Computed values

At the r²SCAN level, Al2Eu (Fd-3m, no. 227) shows a largest spin moment on one atom of 6.499 μB.
At the PBE level, an atomically thin sheet of ZrAsBr (+4% equibiaxial in-plane strain) (remark: without LO-TO splitting) shows a top optical phonon of 234 cm-1.
At the r²SCAN level, Al3GaSb2As2 (Pm, no. 6) shows a lattice constant a of 6.878 Å, a lattice constant b of 4.180 Å, a lattice constant c of 7.229 Å, a density of 4.347 g/cm³, a mean distance to the nearest neighbour of 2.517 Å and a β of the conventional cell of 90.03 °.
According to LDA, germanium(IV) sulfide (GeS2) (P6222, no. 180) has a volume of 27 Å³/atom. In experiments on GeS2 (I-42d), the volume is 22.88 Å³/atom (diffraction).
At the mBJ level, HfZrBa2O6 (Fm-3m, no. 225) shows a mean electron mass of 0.61 m_e.
According to PBE+D3(BJ), In3Sb3SeTe8 (Cm, no. 8) has a volume of 30 Å³/atom.
At the r²SCAN level, ZrMoN2 (P-6m2) shows a density of states within about 0.2 eV of the Fermi level of 0.428 states/eV per atom and a mean Fermi velocity of 2.742 10⁵ m/s.
At the LDA level, Ti3NbAl2C2 (P-6m2) shows an energy of formation of -0.7 eV/atom.
According to AM05, ScCu2InO4 (C2/m) (remark: doubtful) has a hole mass (harmonic mean over directions) of 3.468 m_e.
At the LDA+SOC level, TaSSe (P63mc, no. 186) shows a calculated band gap of 0.0 eV. Experimentally, TaSSe (1T, P-3m1) has a band gap of 0 eV (a metal, no gap).
At the PBEsol level, BiK2SbTe4 (C2/m, no. 12) shows a mean distance from the K site to its 6 nearest neighbours of 3.500 Å.
At the PBE level, GaInMn6C2 (P4/mmm, no. 123) (under biaxial strain of -3% in the (001) plane) shows a density of states within about 0.2 eV of the Fermi level of 0.648 states/eV per atom, a spin polarisation near the Fermi level of -47.26 %, a largest spin moment on one atom of 2.545 μB and a mean in-plane stress, positive in tension of -16.27 GPa.
According to PBE, thortveitite-type magnesium pyroarsenate (C2/m, no. 12) (under biaxial strain of -1% in the (001) plane) has a calculated smallest direct gap of 3.093 eV.
At the PBEsol level, ZrAl2BaO6 (R32, no. 155) shows a calculated band gap of 3.1 eV.
According to PBEsol, MoSn2 (P6222) (+1.6% biaxial strain in the (0001) plane, other dimensions held) has a calculated smallest direct gap of 0.269 eV.
At the PBEsol+U level, NiMgO2 (P-3m1, no. 164) shows a net moment of 0.5 μB/atom.